Simulation summary

GGA-PBEsol gives Au3Cu4 (space group Imm2) (+1% biaxial strain in the (001) plane) a cell volume per atom of 13.9 Å³ per atom.

GFN1-xTB (tight binding) gives monoclinic Si₄GeC₂Sn (space group Pm, no. 6) (Pm order with 71% unlike pairs) a cell volume per atom of 16.6 Å³ per atom.

GGA-PBE predicts that HfZrTi2Si4 (space group Pm) (+1% biaxial strain in the (001) plane) has a cell volume per atom of 16.5 Å³ per atom.

r²SCAN gives orthorhombic Nb₃TaP₄ (space group Imm2, no. 44) a cell volume per atom of 15.9 Å³ per atom.

MACE-MPA-0 (machine-learned potential) predicts that trigonal NbSrSbS₆ (space group P312, no. 149) (-1.5% uniaxial strain along [0001]) has a cell volume per atom of 25.8 Å³ per atom.

When Ag2O (Pn-3m) is measured, the volume is 17.50 Å³/atom (diffraction). GGA-PBE gives cuprite-type disilver oxide a cell volume per atom of 18.5 Å³ per atom.

r²SCAN predicts that orthorhombic BiSbO₂Te₂ (space group Cmmm, no. 65) (at 1.5 GPa) has a cell volume per atom of 23.4 Å³ per atom.

GGA-PBEsol predicts that monoclinic ZnCd₂Te₃ (space group Cc, no. 9) has a cell volume per atom of 31.9 Å³ per atom.

GGA-PBEsol gives tetragonal ScCuRbN₂ (space group P4̄m2, no. 115) (remark: doubtful) a cell volume per atom of 18.2 Å³ per atom.

GGA-PBEsol predicts that rhombohedral lead silicofluoride (PbSiF₆) (space group R3̄, no. 148) (+0.5% biaxial strain in the (10-10) plane) has a cell volume per atom of 13.4 Å³ per atom.

In experiments on unstrained ZnTe (F-43m), the volume is 28.22 Å³/atom (diffraction). GGA-PBEsol gives hexagonal zinc telluride (ZnTe) (space group P6₃mc, no. 186) (+1% uniaxial strain along [0001]) a cell volume per atom of 27.9 Å³ per atom.

SevenNet-0 (machine-learned potential) gives Si4GeSn3 (space group Cm) (remark: doubtful: it relaxed to a cell whose proportions differ from the given one's by over 8%) a cell volume per atom of 25.5 Å³ per atom.

PET-OMat-S (machine-learned potential) predicts that monoclinic TaNbO₄ (space group P2₁/c, no. 14) (at 4 GPa) has a cell volume per atom of 11.1 Å³ per atom.

Experimentally, Zn3Ti (Pm-3m) has a volume of 15.20 Å³/atom (diffraction). GGA-PBEsol gives L12 Zn₃Ti a cell volume per atom of 14.3 Å³ per atom.

When CrN (Fm-3m) is measured, the volume is 8.92 Å³/atom (diffraction). rSCAN gives CrN (space group P63/mmc) a cell volume per atom of 8.0 Å³ per atom.

Experimentally, MgO (Fm-3m) has a volume of 9.44 Å³/atom (diffraction). PET-MAD-S 1.6 (machine-learned potential) predicts that wurtzite magnesium monoxide has a cell volume per atom of 11.8 Å³ per atom.

GGA-PBEsol gives orthorhombic NbTiHfN₃ (space group Cmcm, no. 63) a cell volume per atom of 10.5 Å³ per atom.

SevenNet-l3i5 (machine-learned potential) gives Pd2Au3Ag (space group C2/m) (+0.5% biaxial strain in the (001) plane) a cell volume per atom of 17.3 Å³ per atom.

GGA-PBEsol gives cadmium gallium oxide spinel a cell volume per atom of 11.5 Å³ per atom.

PET-OMat-S (machine-learned potential) predicts that tetragonal double perovskite CoIrSr₂O₆ has a cell volume per atom of 12.6 Å³ per atom.

When unstrained MgCu2 (Fd-3m) is measured, the volume is 14.42 Å³/atom (diffraction). PET-OMAD-S (machine-learned potential) predicts that MgCu2 (space group Fd-3m) (-2.25% biaxial strain in the (111) plane) has a cell volume per atom of 13.5 Å³ per atom.

GGA-PBEsol predicts that rhombohedral Ge₄Si₃ (space group R3m, no. 160) (-3.6% biaxial strain in the (0001) plane) has a cell volume per atom of 20.3 Å³ per atom.

SevenNet-0 (machine-learned potential) gives tetragonal AlScLu₂O₆ (space group I4/m, no. 87) (at 9 GPa) a cell volume per atom of 10.6 Å³ per atom.

EAM (force field) predicts that AgCuAl2 (space group R3m) (+1% biaxial strain in the (11-20) plane) has a cell volume per atom of 15.8 Å³ per atom.

r²SCAN predicts that tetragonal tantalum monophosphide (TaP) (space group I4₁md, no. 109) (-4.5% uniaxial strain along [100]) has a cell volume per atom of 15.5 Å³ per atom.

PET-MAD-S 1.6 (machine-learned potential) gives trigonal Nb₂SnBa₃O₉ (space group P3̄m1, no. 164) a cell volume per atom of 15.4 Å³ per atom.

GFN1-xTB (tight binding) predicts that trigonal Ga₆SbAs₅ (space group P3m1, no. 156) (+1.5% biaxial strain in the (11-20) plane) has a cell volume per atom of 25.4 Å³ per atom.

rigid-ion Morse (force field) gives TiSiO4 (space group P2) a cell volume per atom of 15.5 Å³ per atom.

GGA-PBE gives rhombohedral Cu₃AgO₂ (space group R3̄m, no. 166) (at 4 GPa) a cell volume per atom of 14.1 Å³ per atom.

GGA-PBE predicts that rhombohedral AuK₅CS (space group R3m, no. 160) (remark: doubtful) has a cell volume per atom of 39.1 Å³ per atom.

PET-OMat-S (machine-learned potential) gives Nb4AlC3 (space group P63/mmc) a cell volume per atom of 13.2 Å³ per atom.

PET-OMat-S (machine-learned potential) gives cubic CsSnBr3 (space group Pm-3m) (-2% uniaxial strain along [110]) a cell volume per atom of 40.9 Å³ per atom.